First-principles data

Within r²SCAN, SrLuZn2Si2 [P-3m1] (on the lattice of SrLaZn2Si2) is found to have an intrinsic resistivity at 300 K of 68 μΩ cm.

Pt4Pd6LiZn [I4/mmm, No. 139] was studied in GGA-PBEsol (remark: without LO-TO splitting), where its highest optical phonon frequency at Γ equals 417 cm-1.

Within AM05+U, Ba2IrZnO6 [Fm-3m, No. 225] (P = 12 GPa) (remark: not the ground state; doubtful) is found to have a volume of 12 Å3/atom.

BaCaTe2 [R3m, No. 160] was studied in GGA-PBEsol, where its E_f equals -1.7 eV/atom.

Within HISS, NaMoAl2F6 [Fm-3m, No. 225] is found to have a volume of 16 Å3/atom.

Within r²SCAN, Ba4SnSiSe8 [Pm, No. 6] (cell parameters taken from Ba4SnSiS8) (remark: without LO-TO splitting) is found to have a highest optical phonon frequency at Γ of 446 cm-1.

Ni2GaAl [P4/mmm] was studied in rSCAN, where its E_f equals -0.5 eV/atom.

Within HSEsol, Ti2CoIn [F-43m, No. 216] (remark: doubtful) is found to have a largest on-site spin moment of 1.628 μB.

Within PET-OMat-S (machine-learned potential), Sc3Pd2Zn [P4/mmm, No. 123] is found to have a lowest Γ-point phonon frequency excluding acoustic modes (imaginary reported as negative) of 81.65 cm-1.

K2TlGaSe6 [Cm, No. 8] was studied in B1WC, where its theoretical E_gap equals 0.8 eV.

rutile vanadium(IV) oxide [P42/mnm, No. 136] (P = 2.5 GPa) was studied in GGA-PBEsol, where its lowest Γ-point phonon frequency excluding acoustic modes (imaginary reported as negative) equals -237.4 cm-1.

InAl2GaSb4 [I-4, No. 82] was studied in LDA, where its conduction-band effective mass equals 0.05 m_e.

Within r²SCAN, zirconium disulphide [Fd-3m, No. 227] is found to have a bulk modulus B_0 of 44 GPa. In experiments on ZrS2 (P-3m1), the bulk modulus is 32.7 GPa (powder, synchrotron XRD without pressure medium).

Within HSE, Sc4AlN5 [I4/m, No. 87] is found to have a theoretical smallest direct gap of 2.265 eV.

In4P3Sb [P-43m, No. 215] was studied in TASK, where its conduction-band effective mass equals 0.09 m_e.

Within r²SCAN+SOC, HfTiNb2Ge2 [I4mm, No. 107] is found to have an E_f of -0.6 eV/atom.